Calculated properties

Ni₂Np (#166), [0001] axis strained uniaxially by +1% by r2SCAN (remark: doubtful: the result may have an error that comes from the set-up or the analysis) → largest spin moment on one atom 3.330 μB
CmCl₃ (#176), under +1.2% shear between [112̄0] and [11̄00] by LDA+U+SOC → largest spin moment on one atom 6.418 μB, largest orbital moment on one atom, in size 0.112 μB
MnCuNaSe₂ (#8), biaxially strained by +0.8% in the (001) plane by r2SCAN → largest spin moment on one atom 4.259 μB, energy relative to the unstrained cell 0.794 meV/atom, mean in-plane stress, positive in tension 0.792 GPa
InPt₂Cr (#123), biaxially strained by +1.2% in the (001) plane by PBEsol → largest spin moment on one atom 3.515 μB, energy relative to the unstrained cell 3.102 meV/atom, mean in-plane stress, positive in tension 2.499 GPa
PtNO₂F₆ (#65) by SCAN → largest spin moment on one atom 0.525 μB
Cr₂Te₂BrI (#25), spins antiparallel between neighbouring (110) planes by HSE06 → largest spin moment on one atom 3.299 μB
USb (#225) by PBEsol → largest spin moment on one atom 2.244 μB; vs expt.: ordered moment = 2.8 μB (for U)
Sr2CaCoS6 (P21/c), spins ferromagnetic by HSE06 → largest spin moment on one atom 0.212 μB
Mn₂CrHf₃Si₆ (#71) by PBE → largest spin moment on one atom 1.470 μB
inverse Heusler Mn2CoAl (F-43m) by r2SCAN → largest spin moment on one atom 3.537 μB
AlFeCu₂O₄ (#164), biaxially strained by +3% in the (101̄0) plane by HSE06 → largest spin moment on one atom 1.033 μB
OsS₂Br₁₂ (#12), pressurized to 1.5 GPa by r2SCAN+rVV10 → largest spin moment on one atom 1.273 μB
Pu2O2S (P-3m1), +2.4% uniaxial strain along [0001] by optB88-vdW+U → largest spin moment on one atom 5.096 μB
Sr₃Fe₃Si₂NbO₁₄ (#150), 120-degree spin ordering by PBEsol+U (remark: doubtful: differences from other cells or methods may come from unequal k-meshes, smearings or other settings) → largest spin moment on one atom 3.722 μB; vs expt.: Sr3Fe3Si2NbO14 (P321): ordered moment = 3.87 μB (for Fe, 1.8 K, neutron powder diffraction)
CrLiCs₂H₆ (#164) by LDA → largest spin moment on one atom 2.826 μB
MnSrAs₂ (#139), pressurized to 1.5 GPa by rVV10 → largest spin moment on one atom 2.924 μB
C₁₄H₁₆Cu₂N₈S₄ (#2), pressurized to 1.5 GPa by LDA → largest spin moment on one atom 0.412 μB
Ru₂InYO₇ (#74) by HSE06 (remark: not the ground state) → largest spin moment on one atom 1.393 μB
CrRbTe₂ (#15) by r2SCANh → largest spin moment on one atom 3.258 μB
VMo₂Se₂Te₄ (#156) by LDA → largest spin moment on one atom 0.791 μB
GdKSe2 (R-3m) by HSE06 → largest spin moment on one atom 6.872 μB
NiMn₂O₈ (#147), magnetic ordering: 120° spiral by HSE06 → largest spin moment on one atom 1.557 μB
SnVW₂S₈ (#44), -2.25% equibiaxial strain in (010), other strain components zero by HSE12s → largest spin moment on one atom 1.624 μB
γ-MnS, pressurized to 1 GPa by mBEEF (remark: not the ground state) → largest spin moment on one atom 4.516 μB; vs expt.: MnS (wurtzite, P63mc) at ambient pressure: ordered moment = 5 μB (for Mn)
Co₂NiRb₄O₆ (#2) by r2SCAN → largest spin moment on one atom 1.690 μB
Ba4HfSn2RuO12 (R-3m) by BEEF-vdW → largest spin moment on one atom 1.415 μB
Mn3STe2 (Imm2) by HSE06 (remark: not the ground state) → largest spin moment on one atom 4.557 μB
VNbCr₂O₈ (#10), using the Ti₂NbVO₈ cell parameters by HSE06 (remark: doubtful: the run may have ended in a false, metastable or unconverged electronic or spin state) → largest spin moment on one atom 2.669 μB
RhCoCuF₆ (#149) by HSE06 → largest spin moment on one atom 2.641 μB
MoKCs₂F₆ (#225) by DD-r2SCANH → largest spin moment on one atom 2.636 μB
ZnMnPb₂O₂SeS (#156) by SOGGA → largest spin moment on one atom 4.271 μB
VTiO₄ (#26), biaxially strained by +1.5% in the (001) plane by HSE03 → largest spin moment on one atom 1.047 μB